Computed values

Calculations on BaCaAuP (F-43m) with SevenNet-l3i5 (machine-learned potential) yield a volume of 27.4 Å³ per atom. Calculations on LiBa2AgP2 (P-6m2) with PBE0-1/3 yield a volume of 25.6 Å³ per atom. With DFT-r2SCAN, we obtain for Zn4InGaO7 (P63/mmc) ([1-100] axis strained uniaxially by +3%) a volume of 11.9 Å³ per atom. With HISS+SOC, we obtain for Hf2GaN (R3m) a volume of 15.3 Å³ per atom. With SevenNet-l3i5 (machine-learned potential), we obtain for Ca2IrZn6 (P-3m1) a volume of 18.5 Å³ per atom. Calculations on K2AcSbSe4 (P2/m) with BLYP yield a volume of 34.7 Å³ per atom. Calculations on dizirconium silicide (I4/mcm) (+1.6% isotropic strain within the (001) plane) with PET-OMat-S (machine-learned potential) yield a volume of 19.9 Å³ per atom. As measured, unstrained Zr2Si (I4/mcm) has a volume of 19.29 Å³/atom (diffraction). Calculations on InGa2BSb3P (Cm) (+2% isotropic strain within the (010) plane) with PET-OMat-S (machine-learned potential) yield a volume of 26.7 Å³ per atom. With DFT-PBEsol, we obtain for Ti2NbV2Fe (C2/m) (-1.5% isotropic strain within the (100) plane) a volume of 14.4 Å³ per atom. With OFR2, we obtain for LaPdSi (I41md) a volume of 21.9 Å³ per atom. With PET-OMAD-S (machine-learned potential), we obtain for Ag3PdAl3 (I4mm) a volume of 15.6 Å³ per atom. With DFT-HSE06, we obtain for thallium phosphide (I4/m) (at a pressure of 1 GPa) a volume of 26.3 Å³ per atom. Calculations on BaO2 (Fm-3m) with DFT (LDA) yield a volume of 17.7 Å³ per atom. Experiment gives BaO2 (I4/mmm) a volume of 16.33 Å³/atom (diffraction). Calculations on ordered In1.5Ga0.5S2Te (Cm) with optPBE-vdW yield a volume of 31.2 Å³ per atom. Calculations on NaIrS2 (R-3m) with vdW-DF3-opt1 yield a volume of 17.6 Å³ per atom. Calculations on GaAlN2 (Pmc21) with DFT-r2SCAN yield a volume of 10.9 Å³ per atom. Calculations on MgCdZn2Se4 (Amm2) with DFT-PBEsol yield a volume of 24.7 Å³ per atom. Calculations on Hf5TiS6 (P-62m) (+2% isotropic strain within the (0001) plane) with DFT-PBEsol yield a volume of 16.7 Å³ per atom. Calculations on SrZnGa2O5 (C2) with SevenNet-0+D3(BJ) (machine-learned potential) yield a volume of 13.1 Å³ per atom. With DFT-PBEsol, we obtain for TiPdNiSi (F-43m) a volume of 13.1 Å³ per atom. With PET-OMAD-S (machine-learned potential), we obtain for ordered Mg0.25Cd0.75Se0.5Te0.5 (Cmm2) a volume of 30.7 Å³ per atom. With MACE-MPA-0 (machine-learned potential), we obtain for ordered Sr1.5Ca0.5SO (P4/mmm) a volume of 22.3 Å³ per atom. With DFT-HSE06, we obtain for Zr6Zn2P (P-62m) a volume of 20.0 Å³ per atom. Calculations on ordered Hg0.5Zn0.5S0.5Se0.5 (R3m) (-0.5% isotropic strain within the (0001) plane) with DFT (LDA) yield a volume of 23.1 Å³ per atom.